Within r2SCAN + spin-orbit coupling, Ba2Pt(OH)8 (space group Pbca) is found to have a r2SCAN gap with the coupling of 2.93 eV. Th3MoN6 (space group Cmc21) was studied in r2SCAN + spin-orbit coupling, where its r2SCAN gap with the coupling equals 2.42 eV. Within r2SCAN + spin-orbit coupling, K2ScSi4O10F (space group I4/m) is found to have a r2SCAN gap with the coupling of 5.42 eV. Ca2ZnO3 (calcium zinc oxide) (space group Immm) was studied in r2SCAN + spin-orbit coupling, where its r2SCAN gap with the coupling equals 3.46 eV. Within r2SCAN + spin-orbit coupling, C14H15ClN2OPd (space group P-1) is found to have a r2SCAN gap with the coupling of 2.68 eV. Within r2SCAN + spin-orbit coupling, Ba2SrSeO6 (space group Fm-3m) is found to have a r2SCAN gap with the coupling of 3.39 eV. Within r2SCAN + spin-orbit coupling, Rb2PbBe2F8 (space group R-3m) is found to have a r2SCAN gap with the coupling of 5.45 eV. KGaBr4 (potassium gallium bromide) (space group R3c) was studied in r2SCAN + spin-orbit coupling, where its r2SCAN gap with the coupling equals 4.09 eV. Within r2SCAN + spin-orbit coupling, β-NaFeO2-type LiInS2 is found to have a r2SCAN gap with the coupling of 2.74 eV. In the lab, it shows a band gap of 3.6 eV. Within r2SCAN + spin-orbit coupling, Cs3La(N3)6 (space group P-1) is found to have a r2SCAN gap with the coupling of 4.04 eV. Cu2HgO4 (copper mercury oxide) (space group I4_1/amd) was studied in r2SCAN + spin-orbit coupling, where its r2SCAN gap with the coupling equals 0.67 eV. Within r2SCAN + spin-orbit coupling, IrAsCl2 (space group P3m1) is found to have a r2SCAN gap with the coupling of 1.89 eV. Within r2SCAN + spin-orbit coupling, K4InI5 (space group I4/mmm) is found to have a r2SCAN gap with the coupling of 2.11 eV. Within r2SCAN + spin-orbit coupling, La2ONBr (space group C2/m) is found to have a r2SCAN gap with the coupling of 2.51 eV. Sn4I7Br (space group P3m1) was studied in r2SCAN + spin-orbit coupling, where its r2SCAN gap with the coupling equals 1.67 eV. Mg2Sn3O8 (magnesium tin oxide) (space group P6_3mc) was studied in r2SCAN + spin-orbit coupling, where its r2SCAN gap with the coupling equals 2.89 eV. NaAgSnCl4 (sodium silver tin chloride) (space group Imma) was studied in r2SCAN + spin-orbit coupling, where its r2SCAN gap with the coupling equals 2.89 eV. Within r2SCAN + spin-orbit coupling, CsTlInCl3 (cesium thallium indium chloride) (space group C2/m) is found to have a r2SCAN gap with the coupling of 1.72 eV. Within r2SCAN + spin-orbit coupling, Rb4SeS (space group P4/mmm) is found to have a r2SCAN gap with the coupling of 2.26 eV. Within r2SCAN + spin-orbit coupling, K2AuPO4 (space group P21/m) is found to have a r2SCAN gap with the coupling of 2.28 eV. NaGa(TeO3)2 (space group Pbca) was studied in r2SCAN + spin-orbit coupling, where its r2SCAN gap with the coupling equals 3.56 eV. Li2IrCuH6 (lithium iridium copper hydride) (space group P-3m1) was studied in r2SCAN + spin-orbit coupling, where its r2SCAN gap with the coupling equals 1.17 eV. BeSeO3·H2O (space group P2_12_12_1) was studied in r2SCAN + spin-orbit coupling, where its r2SCAN gap with the coupling equals 5.44 eV. Within r2SCAN + spin-orbit coupling, Sr7TiN6 (strontium titanium nitride) (space group Pbcn) is found to have a r2SCAN gap with the coupling of 1.92 eV. Mo3Te2Se4 (space group P3m1) was studied in r2SCAN + spin-orbit coupling, where its r2SCAN gap with the coupling equals 0.53 eV. ordered Cd0.5Zn0.5Se (space group Cm) was studied in r2SCAN + spin-orbit coupling, where its r2SCAN gap with the coupling equals 1.26 eV. In experiments on Cd0.5Zn0.5Se (alloy, F-43m), the band gap is 2.1 eV (experimental value quoted from Adachi's 2009 compilation). Within r2SCAN + spin-orbit coupling, Sr2YNbO6 (space group Fm-3m) is found to have a r2SCAN gap with the coupling of 3.52 eV. In the lab, Sr2YNbO6 (P21/c) shows a band gap of 3.9 eV (powder, diffuse reflectance). Within r2SCAN + spin-orbit coupling, BaYAuSe3 (barium yttrium gold selenide) (space group Cmcm) is found to have a r2SCAN gap with the coupling of 1.48 eV. CuAuS4 (copper gold sulfide) (space group P2/c) was studied in r2SCAN + spin-orbit coupling, where its r2SCAN gap with the coupling equals 0.19 eV. Within r2SCAN + spin-orbit coupling, AgZnScF6 (space group P-31c) is found to have a r2SCAN gap with the coupling of 3.10 eV. Within r2SCAN + spin-orbit coupling, La2CdGeO6 (space group R-3) is found to have a r2SCAN gap with the coupling of 3.76 eV. Ca2PbF8 (space group C2/m) was studied in r2SCAN + spin-orbit coupling, where its r2SCAN gap with the coupling equals 3.42 eV.